Simulation summary

CuAuSn (I4/mmm, #139) was studied in HSE06 hybrid DFT, where its mean density of states in a window of roughly ±0.2 eV centred on E<sub>F</sub> equals 0.245 states/eV per atom. NbMo2Se4Te2 (P-6m2) was studied in r2SCAN+D3(BJ) (remark: doubtful), where its mean density of states in a window of roughly ±0.2 eV centred on E<sub>F</sub> equals 0.252 states/eV per atom. Co<sub>3</sub>NiCu<sub>2</sub> (P4mm, #99) was studied in EAM (force field), where its average volume per atom equals 11.3 Å³/atom. Within r2SCAN meta-GGA, MnCoPd<sub>2</sub>Ge<sub>8</sub> (I4mm, #107) (remark: not the ground state) is found to have a net magnetization of 0.29 μB/atom. Cs<sub>2</sub>MgSi (Cmcm, #63) was studied in DFT (PBEsol), where its bulk modulus B<sub>0</sub> equals 13 GPa. TiPdCuIn (F-43m, #216) was studied in MS-PBEl, where its average volume per atom equals 15.7 Å³/atom. CoPtNi<sub>2</sub>Si<sub>5</sub> (Imm2, #44) was studied in r2SCAN meta-GGA, where its distance from platinum to the furthest atom in its first coordination sphere equals 2.803 angstrom. Lu<sub>2</sub>RhCuGe<sub>4</sub> (Amm2, #38) was studied in r2SCAN meta-GGA, where its mean density of states in a window of roughly ±0.2 eV centred on E<sub>F</sub> equals 0.269 states/eV per atom. NbTiMoSe<sub>6</sub> (P3m1, #156) was studied in r2SCAN+rVV10, where its mean density of states in a window of roughly ±0.2 eV centred on E<sub>F</sub> equals 0.313 states/eV per atom and its spin polarization near E<sub>F</sub> equals -26.89 %. IrGe (F-43m, #216) was studied in HSE06 hybrid DFT, where its mean density of states in a window of roughly ±0.2 eV centred on E<sub>F</sub> equals 0.330 states/eV per atom, its mean Fermi velocity ⟨v<sub>F</sub>⟩ equals 9.445 10⁵ m/s, its Hill shear modulus equals 12.74 GPa, its Young's modulus (Voigt–Reuss–Hill average) equals 37.10 GPa, its total-energy difference E − E_Pnma equals 611.9 meV/atom and its ν<sub>VRH</sub> equals 0.456. VW<sub>2</sub> (I4/mmm, #139) (same cell size and shape as VMn<sub>2</sub>) was studied in r2SCAN meta-GGA, where its avg. NN distance r<sub>NN</sub> equals 2.422 angstrom and its mean distance d<sub>avg</sub> of the 14 nearest atoms from the W site equals 2.615 angstrom. Within r2SCAN meta-GGA, Ta<sub>2</sub>PdNiSi<sub>4</sub> (Pm, #6) is found to have a mean density of states in a window of roughly ±0.2 eV centred on E<sub>F</sub> of 0.382 states/eV per atom. Within DFT (PBEsol), Cs<sub>2</sub>TiF<sub>2</sub>Br<sub>4</sub> (C2/m, #12) is found to have an average volume per atom of 31.4 Å³/atom. FrCrS2 (R-3m) was studied in MS2, where its net magnetization equals 0.75 μB/atom. Within DFT (PBEsol), RhPd (I4<sub>1</sub>/amd, #141) (uniaxial strain ε = +1% along [001]) is found to have an average volume per atom of 14.0 Å³/atom. Co4Ga3Sn (R-3m) was studied in MACE-MPA-0 (machine-learned potential), where its bulk modulus B<sub>0</sub> equals 163 GPa. Within r2SCAN meta-GGA, Nb<sub>3</sub>TaTi<sub>4</sub> (P4/mmm, #123) (same cell size and shape as Nb<sub>3</sub>TaMo<sub>4</sub>) is found to have a mean density of states in a window of roughly ±0.2 eV centred on E<sub>F</sub> of 1.810 states/eV per atom. Within rev-vdW-DF2, Hf<sub>3</sub>SSe<sub>5</sub> (P31m, #157) is found to have an electron effective mass m* of 0.45 m_e. C<sub>4</sub>H<sub>3</sub>BrN<sub>2</sub> (P2<sub>1</sub>/c, #14) was studied in rVV10, where its average volume per atom equals 12.1 Å³/atom. Experimentally, it has a volume of 12.61 Å³/atom (193 K, diffraction). Within DSH, Ga2STe2 (Imm2) (+1.5% biaxial strain in the (100) plane) is found to have a calculated electronic band gap of 2.68 eV. In<sub>3</sub>Ga<sub>3</sub>Sb<sub>2</sub>As<sub>4</sub> (P3m1, #156) was studied in SCAN, where its calculated electronic band gap equals 0.00 eV. ZnIn<sub>2</sub>SnN<sub>4</sub> (Pm, #6) (same cell size and shape as ZnGa<sub>2</sub>SnN<sub>4</sub>) was studied in DFT (PBEsol), where its Hill shear modulus equals 38.55 GPa, its Young's modulus (Voigt–Reuss–Hill average) equals 110.3 GPa, its ν<sub>VRH</sub> equals 0.430, its polycrystalline P-wave velocity equals 6.329 km s⁻¹, its S-wave velocity of the polycrystalline material equals 2.212 km s⁻¹ and its Θ<sub>D</sub> (elastic) equals 323.6 K. 6H-Ba<sub>4</sub>Ta<sub>2</sub>O<sub>9</sub> (P6<sub>3</sub>/m, #176) (external pressure of 8 GPa) was studied in DFT-LDA, where its electron effective mass m* equals 0.94 m_e. Within MS-PBEl, Al<sub>2</sub>Te<sub>2</sub>ClBr (Cm, #8) (remark: doubtful) is found to have an electron effective mass m* of 0.37 m_e. Within RPA@r2SCAN, ScIrRh<sub>2</sub> (P4/mmm, #123) is found to have a formation enthalpy of -0.61 eV atom⁻¹. Within LAK, ZnHg<sub>3</sub>P<sub>8</sub> (C2/m, #12) is found to have a calculated electronic band gap of 0.00 eV. NbPt (Pmma, #51) was studied in HSE06 hybrid DFT, where its mean density of states in a window of roughly ±0.2 eV centred on E<sub>F</sub> equals 0.568 states/eV per atom and its mean Fermi velocity ⟨v<sub>F</sub>⟩ equals 6.162 10⁵ m/s. Within DFT (PBEsol), a two-dimensional structure of BiOI is found to have a CBM depth below vacuum of 4.74 eV. Within PET-OMat-S (machine-learned potential), La8Bi2Te4SeS (C2/m) is found to have a bulk modulus B<sub>0</sub> of 55 GPa. Within HSE06 hybrid DFT, Hg<sub>5</sub>STe<sub>4</sub> (Imm2, #44) ((010)-plane biaxial strain: +1%) is found to have a calculated electronic band gap of 0.00 eV. Within DFT (PBEsol), RhPd<sub>4</sub>Zn<sub>5</sub> (P4/mmm, #123) (uniaxial strain ε = +1% along [001]) is found to have an average volume per atom of 13.6 Å³/atom. Within rev-vdW-DF2, CdI2-type SiS2 (P-3m1) is found to have an electron effective mass m* of 0.37 m_e.